Calculated properties

Formula; Space group; Theory; Elastic stiffness constant C33 [GPa]; Elastic stiffness constant C44 [GPa]; Elastic stiffness constant C66 [GPa]; expt.
pyrite-type NiS₂; Pa3̄, no. 205; BLYP; 110; 49.5; 49.5; -
CsCl-type RuAl; -; revPBE+D3; 356; 147; 147; -
rock salt PbSe; Fm3̄m, no. 225; HSE06; 128; 19.0; 19.0; C44 16 GPa (cubic)
NaCl-type NaBr; -; PBE; 38.7; 9.6; 9.6; C44 10.15 GPa (NaCl type, single crystal, 298 K, adiabatic)
Ca₂CuO₃; Immm, no. 71; AM05; 270; 103; 37.2; -
Y-124 (Ba₂YCu₄O₈); -; rVV10; 174; 12.9; 50.4; -
thiospinel ZnCr₂S₄; -; SCAN; 148; 57.4; 57.4; -
B1 LaS; -; vdW-DF-cx; 222; 21.7; 21.7; -
Ti₂AlN; P6₃/mmc, no. 194; r2SCAN0; 335; 146; 156; -
wurtzite CdS; -; BEEF-vdW; 82.0; 14.0; 15.6; C33 94.8 GPa (greenockite, single crystal, 298 K, constant electric field), C44 14.7 GPa (hexagonal, single crystal, 293 K, ultrasonic), C66 16.3 GPa (300 K)
half-Heusler TiNiSn; -; HSE06; 248; 75.1; 75.1; -
β-GaS; P63/mmc; r2SCAN+rVV10; 36.9; 9.9; 45.5; C33 36 GPa, C44 9.96 GPa, C66 44.3 GPa (Brillouin scattering by Polian et al.)
bixbyite In₂O₃; Ia3̄, no. 206; PBE0; 262; 67.2; 67.2; -
ErVO4; I41/amd; r2SCANh; 346; 53.0; 21.3; C33 313 GPa (Brillouin scattering), C44 50.1 GPa (Brillouin scattering), C66 17.7 GPa (Brillouin scattering)
ScAlO₃ perovskite; Pnma, no. 62; PBE0; 418; 125; 168; -
zinc blende ZnSe; F4̄3m, no. 216; r2SCAN0; 93.0; 42.4; 42.4; C44 39.84 GPa (cubic, single crystal, 300 K, ultrasonic)
CsCl-type LaAg; Pm-3m; HSE06+D3; 77.2; 30.0; 30.0; C44 20.9 GPa (270 K, elastic constant measurement)
TmZn; Pm3̄m, no. 221; RPBE; 90.0; 45.8; 45.8; C44 52.2 GPa (300 K)
chalcopyrite CuGaSe₂; -; B3LYP; 83.4; 41.6; 40.7; -